DFT results

orthorhombic ZnSiN2 (Pna21), -0.5% biaxial strain in the (001) plane; PBE0@PBE; calculated energy band gap 5.69 eV
TaNb3N4 (No. 156); PBEsol; volume per atom 12.8 A^3/atom
Sn3SSe5, two-dimensional (2D) nanosheet, +1% biaxial strain in its plane; r2SCAN (remark: doubtful); electron affinity 5.24 eV
Sr2TiNbO6 (No. 123); SevenNet-0 (machine-learned potential); volume per atom 13.0 A^3/atom
Mg2CdZnO4 (No. 123); LDA (remark: without LO-TO splitting); top zone-centre optical mode 588 cm^-1
HfTiV2O8 (No. 8); HSE06; net spin moment 0.17 μB per atom
MoSeTe (No. 164), +1% biaxial strain in the (0001) plane; GW (G0W0@PBE) (remark: doubtful); calculated energy band gap 0.71 eV
rutile HfO2, +3% biaxial strain in the (001) plane; LDA; calculated energy band gap 3.65 eV [lab value: unstrained HfO2 (monoclinic, P21/c): band gap = 5.7 eV]
BiInSe2Te (No. 160); PET-MAD-S 1.6+D3(BJ) (machine-learned potential); C11 46.52 GPa; C12 57.74 GPa; C13 20.41 GPa; C33 41.91 GPa; C44 2.03 GPa
PtCu5 (P2/m); MACE-MPA-0 (machine-learned potential); softest optical mode frequency at q = 0 (negative if unstable) 73.14 cm^-1
TiTa2Nb2N5 (No. 12); PBE; volume per atom 10.6 A^3/atom
GaSb (No. 63), at 2 GPa; PBEsol; near-Fermi-level density of states (DOS, window half-width ≈ 0.2 eV) 0.344 states/eV per atom; mean carrier speed at the Fermi energy 10.52 10⁵ m/s; enthalpy with the R-3m phase taken as zero -163.1 meV per atom
SrRuO3 (No. 63); PBEsol; E_form -1.85 eV/atom
PbSnO2, two-dimensional (2D) nanosheet, +1.5% uniaxial strain along a shortest lattice vector, other dimensions held; PBEsol (remark: doubtful); electron affinity 3.20 eV
Ga2AlP3 (No. 156), +1.2% biaxial strain in the (0001) plane; PBE+D4; volume per atom 20.5 A^3/atom
VCr2AlO6 (R3); PBE (remark: not the ground state; doubtful: the gap is so narrow that the bands may be inverted); me* 3.18 mₑ
α-PbO2-type SnO2 (No. 60); r2SCAN; volume per atom 11.9 A^3/atom [lab value: SnO2 (P42/mnm): volume = 11.92 Å³/atom (diffraction)]
In3GaO6 (No. 146); PET-OMAD-S (machine-learned potential); volume per atom 11.9 A^3/atom
HgZnSSe (No. 160), +3% biaxial strain in the (0001) plane; PBE; lattice parameter along the a axis 4.229 Å; length of lattice vector c 20.20 Å; ρ_calc 6.002 g/cm^3; mean nearest-neighbour (NN) spacing 2.507 Å; shortest bond length from Se to its first coordination sphere 2.468 Å; longest Se–neighbour distance in the first coordination sphere 2.670 Å
Ge5C7 (No. 156); rVV10; lattice parameter along the a axis 2.980 Å; length of lattice vector c 18.61 Å; ρ_calc 5.188 g/cm^3; mean nearest-neighbour (NN) spacing 1.825 Å; shortest bond length from C to its first coordination sphere 1.492 Å; longest C–neighbour distance in the first coordination sphere 1.934 Å
CsMgF3 (No. 221); PBEsol; calculated minimum vertical band gap 6.871 eV
RbO4I (No. 216); AM05; E_form -0.40 eV/atom
MnTaF7 (P21/m); PBE+U; E_form -3.38 eV/atom
CuSbF4 (No. 166); r2SCAN (remark: doubtful); harmonic average of the effective mass of holes over crystal directions 6.538 mₑ